Calculated properties

When Hf3ZrO8 (space group P-4m2, no. 115) (+1.6% biaxial strain in the (100) plane) is calculated with BLYP, the theoretical minimum direct band gap is 4.346 eV.

We ran GGA-PBEsol on LaBiAl2O6 (space group P42/mcm) (at 4 GPa) and found that its theoretical minimum direct band gap is 3.015 eV.

When ScSbSTe2 (space group Pm, no. 6) is calculated with r²SCAN, the theoretical minimum direct band gap is 1.072 eV.

When 2H-aluminum phosphide (+3% uniaxial strain along [1-100], other dimensions held) is calculated with HSE06@PBE, the theoretical minimum direct band gap is 2.804 eV. Experiment gives unstrained AlP (zincblende, F-43m) a smallest direct gap of 3.63 eV (4 K, optical).

When SnPbO3 (space group Amm2) (-1.2% biaxial strain in the (001) plane) is calculated with HSE, the theoretical minimum direct band gap is 4.725 eV. Measurements on unstrained SnPbO3 (Fd-3m) find a band gap of 2.8 eV (powder, UV-vis diffuse reflectance).

When GaAlB2N4 (space group Cm, no. 8) (+3% uniaxial strain along [001]) is calculated with PBE0@PBE, the theoretical minimum direct band gap is 5.798 eV.

When WMoS3Se (space group P3m1, no. 156) is calculated with HSE, the theoretical minimum direct band gap is 1.626 eV.

When lithium hydride (space group Fm-3m, no. 225) is calculated with HSE06@PBE, the theoretical minimum direct band gap is 3.980 eV.

When Ge3SnO8 (space group P2/m, no. 10) is calculated with HSE06@PBE, the theoretical minimum direct band gap is 3.107 eV.

When InGa3Al2P2As4 (space group P1, no. 1) (+2% uniaxial strain along [100]) is calculated with GGA-PBE, the theoretical minimum direct band gap is 0.937 eV.

When RbKAs2F12 (space group P-1, no. 2) (+1.6% biaxial strain in the (001) plane, other dimensions held) is calculated with HSE06@PBE, the theoretical minimum direct band gap is 7.758 eV.

We ran HSE06@PBE on ZrSi2N4 (space group R3m) and found that its theoretical minimum direct band gap is 3.519 eV.